Within r²SCAN, Mg2RhPd (Fm-3m) is found to have a shear modulus of 62.1 GPa, a Young's modulus of 159 GPa, a Poisson ratio of 0.28, a density of 7.10 g/cm³, a hydrostatic bulk modulus of 118 GPa and a universal anisotropy index of 0.18.

Within r2SCAN+rVV10, C12H9ClN4OS (P-1) is found to have a shear modulus of 5.2 GPa, a Young's modulus of 13.8 GPa, a Poisson ratio of 0.33, a density of 1.65 g/cm³, a hydrostatic bulk modulus of 12.3 GPa and a universal anisotropy index of 7.8.

Within r²SCAN, VCuZn2 (P4/mmm) is found to have a shear modulus of 59.6 GPa, a Young's modulus of 154 GPa, a Poisson ratio of 0.29, a density of 7.73 g/cm³, a hydrostatic bulk modulus of 124 GPa and a universal anisotropy index of 2.4.

Within r²SCAN, Mg2GeO4 (Imma) is found to have a shear modulus of 83.6 GPa, a Young's modulus of 214 GPa, a Poisson ratio of 0.28, a density of 4.26 g/cm³, a hydrostatic bulk modulus of 163 GPa and a universal anisotropy index of 0.95. Experimentally, Mg2GeO4 (olivine, Pnma) has a density of 4.04 g/cm³ and a bulk modulus of 120 GPa (single crystal, 298 K, adiabatic). Experimentally, Mg2GeO4 (spinel, Fd-3m) has a shear modulus of 110 GPa (single crystal, 298 K).

CeTeCl (Pnma) was studied in r2SCAN+rVV10, where its shear modulus equals 31.2 GPa, its Young's modulus equals 80.2 GPa, its Poisson ratio equals 0.29, its density equals 6.09 g/cm³, its hydrostatic bulk modulus equals 62.2 GPa and its universal anisotropy index equals 0.26.

Within r²SCAN, Y2NiPt3In2 (P3m1) is found to have a shear modulus of 39.1 GPa, a Young's modulus of 106 GPa, a Poisson ratio of 0.36, a density of 11.1 g/cm³, a hydrostatic bulk modulus of 125 GPa and a universal anisotropy index of 0.30.

Within r²SCAN, HfVGa (I4/mmm) is found to have a shear modulus of 74.7 GPa, a Young's modulus of 188 GPa, a Poisson ratio of 0.26, a density of 9.70 g/cm³, a hydrostatic bulk modulus of 130 GPa and a universal anisotropy index of 2.5.

Within r²SCAN, Y3IrAu2 (P4/mmm) is found to have a shear modulus of 33.0 GPa, a Young's modulus of 89.8 GPa, a Poisson ratio of 0.36, a density of 10.7 g/cm³, a hydrostatic bulk modulus of 106 GPa and a universal anisotropy index of 0.31.

Within r2SCAN+rVV10, C8H12N2O4S2Zn (P21) is found to have a shear modulus of 9.1 GPa, a Young's modulus of 23.5 GPa, a Poisson ratio of 0.30, a density of 2.00 g/cm³, a hydrostatic bulk modulus of 18.4 GPa and a universal anisotropy index of 1.1.

Within r2SCAN+U, K2FeP2O7 (P-421m) is found to have a shear modulus of 25.0 GPa, a Young's modulus of 64.5 GPa, a Poisson ratio of 0.29, a density of 2.82 g/cm³, a hydrostatic bulk modulus of 48.0 GPa and a universal anisotropy index of 0.38.

Within r2SCAN+U+rVV10, Al2CrCl8 (Pca21) is found to have a shear modulus of 7.2 GPa, a Young's modulus of 17.9 GPa, a Poisson ratio of 0.24, a density of 2.30 g/cm³, a hydrostatic bulk modulus of 11.2 GPa and a universal anisotropy index of 0.61.

Within r²SCAN, CaB4S7 (Pmn21) is found to have a shear modulus of 48.2 GPa, a Young's modulus of 114 GPa, a Poisson ratio of 0.18, a density of 2.69 g/cm³, a hydrostatic bulk modulus of 59.2 GPa and a universal anisotropy index of 0.20.

Within r²SCAN, Ca2Pd3Si5 (Ibam) is found to have a shear modulus of 45.0 GPa, a Young's modulus of 119 GPa, a Poisson ratio of 0.33, a density of 5.20 g/cm³, a hydrostatic bulk modulus of 113 GPa and a universal anisotropy index of 0.58.

AgCu2F8 (P21/c) was studied in r²SCAN, where its shear modulus equals 13.4 GPa, its Young's modulus equals 35.2 GPa, its Poisson ratio equals 0.31, its density equals 4.70 g/cm³, its hydrostatic bulk modulus equals 29.7 GPa and its universal anisotropy index equals 2.1.

Cs2LiNp3O12 (R-3m) was studied in r²SCAN, where its shear modulus equals 26.2 GPa, its Young's modulus equals 66.5 GPa, its Poisson ratio equals 0.27, its density equals 6.22 g/cm³, its hydrostatic bulk modulus equals 43.6 GPa and its universal anisotropy index equals 1.2.

Within r²SCAN, BaSnO3 (R-3) is found to have a shear modulus of 39.8 GPa, a Young's modulus of 106 GPa, a Poisson ratio of 0.33, a density of 6.24 g/cm³, a hydrostatic bulk modulus of 98.8 GPa and a universal anisotropy index of 1.1. Experiment gives BaSnO3 (Pm-3m) a shear modulus of 99.9 GPa (ceramic, 298 K, 95% dense), a Young's modulus of 244 GPa (powder, ultrasonic pulse-echo), a Poisson's ratio of 0.221 (polycrystal, 95% dense, ultrasonic pulse-echo) and a density of 7.24 g/cm³. Experiment gives BaSnO3 (cubic perovskite, Pm-3m) a bulk modulus of 178 GPa (powder, high-pressure x-ray diffraction).

C17H23Cl2N3O2Zn (P1) was studied in r2SCAN+rVV10, where its shear modulus equals 5.8 GPa, its Young's modulus equals 14.7 GPa, its Poisson ratio equals 0.28, its density equals 1.60 g/cm³, its hydrostatic bulk modulus equals 10.6 GPa and its universal anisotropy index equals 1.8.

BaP2O6 (P212121) was studied in r²SCAN, where its shear modulus equals 27.0 GPa, its Young's modulus equals 68.3 GPa, its Poisson ratio equals 0.27, its density equals 3.88 g/cm³, its hydrostatic bulk modulus equals 47.3 GPa and its universal anisotropy index equals 0.69. In experiments on BaP2O6 (amorphous), the density is 3.66 g/cm³ (melt-quenched glass).

olivine Fe2SiS4 was studied in r²SCAN, where its shear modulus equals 34.5 GPa, its Young's modulus equals 88.9 GPa, its Poisson ratio equals 0.29, its density equals 3.49 g/cm³, its hydrostatic bulk modulus equals 69.5 GPa and its universal anisotropy index equals 0.29.

MgFeRh4Ga2 (P4/mmm) was studied in r²SCAN, where its shear modulus equals 101 GPa, its Young's modulus equals 258 GPa, its Poisson ratio equals 0.28, its density equals 9.63 g/cm³, its hydrostatic bulk modulus equals 195 GPa and its universal anisotropy index equals 0.08.

Sr3RhTi2O9 (P-3m1) was studied in r²SCAN, where its shear modulus equals 105 GPa, its Young's modulus equals 266 GPa, its Poisson ratio equals 0.27, its density equals 5.61 g/cm³, its hydrostatic bulk modulus equals 189 GPa and its universal anisotropy index equals 0.00.

HfTa3C2 (P-3m1) was studied in r²SCAN, where its shear modulus equals 140 GPa, its Young's modulus equals 349 GPa, its Poisson ratio equals 0.25, its density equals 14.4 g/cm³, its hydrostatic bulk modulus equals 233 GPa and its universal anisotropy index equals 1.0.

SrCo4Si6 (I-42m) was studied in r²SCAN, where its shear modulus equals 70.6 GPa, its Young's modulus equals 183 GPa, its Poisson ratio equals 0.30, its density equals 5.29 g/cm³, its hydrostatic bulk modulus equals 150 GPa and its universal anisotropy index equals 4.6.

C21H30AuF6Sb (R3) was studied in r2SCAN+rVV10, where its shear modulus equals 3.6 GPa, its Young's modulus equals 10.1 GPa, its Poisson ratio equals 0.38, its density equals 2.35 g/cm³, its hydrostatic bulk modulus equals 14.2 GPa and its universal anisotropy index equals 4.5.